Computed values

- CoPtGeSi(100) slab (space group No. 31), 8.7 Å thick film: r2SCAN mean distance to the closest neighbouring atom 2.313 Å, vertical distance between the film's topmost and bottommost nuclei 7.108 Å, minimum interatomic distance 2.220 Å
- AlN, (001) film, about 8 Å thick, with In for the outermost Al: r2SCAN EA 1.47 eV
- rhombohedral CrCl3: r²SCAN+rVV10 total magnetic moment per atom 0.75 μ_B/atom; vs experiment: saturation moment per atom 0.75 μB (rhombohedral low-temperature phase, in a saturating field, 2 K, magnetization)
- ScInAlN3 (space group No. 156), neutral V_N (next to 3 Al and 3 Sc), 24-site supercell: PBEsol (remark: doubtful) cell spin magnetic moment 0.291 μB, maximum spin magnetic moment on a single atom 0.047 μB
- MnAl(110) slab (space group No. 123), 7.7 Å thick film: LDA electronic density of states near the Fermi level (within about 0.2 eV) 0.897 states/eV per atom, electron spin polarization in an energy window around EF -13.96 %, maximum spin magnetic moment on a single atom 3.183 μB
- Bi3SbTe6 (space group No. 8), freestanding sheet, 3-layer: PBE0@PBE (remark: doubtful) EA 4.14 eV
- α-GaPO4 (space group No. 152): PBEsol average volume per atom 13.0 A^3/atom; vs experiment: volume 12.60 Å³/atom (173 K, diffraction)
- Ge2SiC(11-20) slab (space group No. 156), 5.2 Å thick film: r2SCAN IP 4.92 eV
- β-Si3N4 (space group P63/m), C substituting for N (site 1 of 2), 1 in 16: vdW-DF-cx maximum spin magnetic moment on a single atom 0.521 μB
- SrB6 (space group Pm-3m), La substituting for Sr, 1 in 8: PET-MAD-S 1.6 (machine-learned potential) substitution energy -0.77 eV
- ScZn3(0001) slab (space group No. 194), 6.6 Å thick film: AM05 (remark: doubtful) electronic density of states near the Fermi level (within about 0.2 eV) 0.385 states/eV per atom
- SnGe(110) slab (space group No. 216), 8.8 Å layer with hydrogen surface passivation: optB88-vdW (remark: doubtful: it includes the strain energy of another functional's geometry) surface energy γ relative to the bulk crystal and gas-phase H2 0.520 J/m²